Crystal, Space group, System, Functional, Remark, Net magnetic moment [μB per atom], experimental value
orthorhombic Na2FeO3, Cmc21, "(001) in-plane biaxial strain of +1%, no out-of-plane cell relaxation", LDA+U, -, 0.0, -
orthorhombic PtPd2Ni, Pmm2, -, DFT-PBE, -, 0.4, -
tetragonal CdMnSe2, I41/amd, -, DFT-PBEsol, -, 0.0, -
ScFeTa2O8, Imm2, on the lattice of ScAlTa2O8, DFT-PBE, -, 0.4, -
orthorhombic FeCoPdNi, Pmmm, applied [001]–[100] shear of +3.6%, DFT (r2SCAN), -, 1.5, "unstrained Fe0.25Co0.25Ni0.25Pd0.25 (alloy, Fm-3m): saturation moment per atom = 1.478 μB (magnetization isotherm at 50 K)"
NiClI, -, "2D form, +2.4% in-plane biaxial strain", DFT-PBE, doubtful, 0.7, -
tetragonal Nb4VN5, I4/mmm, -, r2SCAN+D3(BJ)-ATM, -, 0.2, -
monoclinic Fe2GaP, P21, "(001) in-plane biaxial strain of +4.5%, no out-of-plane cell relaxation", DFT-PBEsol, -, 0.5, -
trigonal PbV5Ge6, P3m1, -, DFT-PBEsol, doubtful: the cell's symmetry or starting geometry may have kept it from a lower structure, 0.3, -
calcite-type vanadium(III) borate, -, "(0001) in-plane biaxial strain of +1%, no out-of-plane cell relaxation", revPBE, -, 0.4, "unstrained VBO3 (R-3c): saturation moment per atom = 0.362 μB (single crystal, static magnetisation)"
ZrCrN2, P-3m1, -, hybrid DFT (HSE06), not the ground state, 0.6, -
monoclinic MnGaSe2Cl, P2/m, -, MS2, not the ground state, 1.0, -
CrMnSe2, P-3m1, at 10 GPa, DFT (r2SCAN), not the ground state, 1.9, -
monoclinic Na4V2O7, C2/m, -, PBE+U, -, 0.0, -
rhombohedral Ni3Fe, R-3m, -, PW91, -, 1.1, Ni3Fe (Pm-3m): saturation moment per atom = 1.183 μB (magnetic induction)
MnFe3Ni4, P2/m, -, DFT-PBEsol, -, 1.5, -
monoclinic HfNbV2Se8, P2/m, -, SCAN, "doubtful: the cells may differ in a second way, such as a distortion that only some of them made, so their differences needn't come from the stated change", 0.2, -
LiMn2O3, C2/c, +3% biaxial strain in the (100) plane, r2SCAN+rVV10, not the ground state, 1.5, -
tetragonal Sr4MoFe3O12, P4/mmm, +3% axial strain in the [100] direction, DFT-PBEsol, -, 0.5, -
trigonal VSnPtSe6, P3m1, +1.5% axial strain in the [11-20] direction, DFT (LDA), -, 0.1, -
hexagonal iron monoantimonide, P63/mmc, -, DFT (r2SCAN), -, 1.0, -
monoclinic MgNiO2, C2/m, "(001) in-plane biaxial strain of +1.5%, no out-of-plane cell relaxation", r2SCAN+rVV10, -, 0.5, -
orthorhombic CdMnFeO4, Pnma, -, PBE+U, -, 0.0, -
tetragonal Fe2Co2PtNi3, P4mm, -1% axial strain in the [001] direction, DFT-PBE, -, 1.4, -